{"compound": "Nb₂Mo₃O₁₄", "space_group": "R3̄m, rhombohedral", "method": "HSE", "mean atomic volume [Å³ per atom]": 15}
{"compound": "Hf₃SnS₈", "space_group": "P3̄m1, trigonal", "method": "r²SCAN+rVV10", "heat of formation [eV per atom]": -1.4}
{"compound": "Na", "space_group": "P4₂/mnm, tetragonal", "experiment": "Na (Im-3m): volume 39.49 Å³/atom (293 K, diffraction)", "method": "r²SCAN", "mean atomic volume [Å³ per atom]": 38}
{"compound": "GeSi3", "space_group": "P-3m1", "method": "r²SCAN+rVV10", "calculated density [g/cm³]": 3.16, "ΔE vs. competing phases [meV atom⁻¹]": 22, "cohesion energy [eV per atom]": 4.61}
{"compound": "ZrRuB", "space_group": "P-62m", "method": "r²SCAN", "net spin moment [μ_B/atom]": 0.0}
{"compound": "Cu4ZnS3", "space_group": "I-4m2", "method": "r²SCAN", "heat of formation [eV per atom]": -0.3}
{"compound": "Hg₂CdZnTe₄", "space_group": "I4̄2m, tetragonal", "system": "(110) face", "method": "r²SCAN+rVV10", "surface energy [J/m2]": 0.3}
{"compound": "Tl6Ti2O7", "space_group": "R-3", "method": "r²SCAN", "clamped-ion permittivity ε_∞ computed with the r2SCAN functional": 6.55}